Calculated properties

* Pt2Ag [I4/mmm]: r2SCAN meta-GGA volume 16 Å³/atom
* Sc2GaN3 [I4/mmm], -1% biaxial strain in the (001) plane: HSE06 hybrid DFT volume 11 Å³/atom
* MoTlOCl4 [C2], ε_biax = +1.5% in the (100) plane: r2SCAN+rVV10 volume 24 Å³/atom
* LaTaO4 [Cmc21]: SG4 volume 14 Å³/atom [measured: volume 13.63 Å³/atom (diffraction)]
* MgCd2ZnSe4 [P3m1]: DFT-LDA volume 26 Å³/atom
* alpha-titanium [P6_3/mmc]: PET-OMat-S (machine-learned potential) volume 17 Å³/atom [measured: volume 17.66 Å³/atom (diffraction)]
* Pt4AlGa3Ge4 [P-43m]: r2SCAN+SOC volume 18 Å³/atom
* BeZnSi2Sb3P [P1]: HSE06 hybrid DFT volume 24 Å³/atom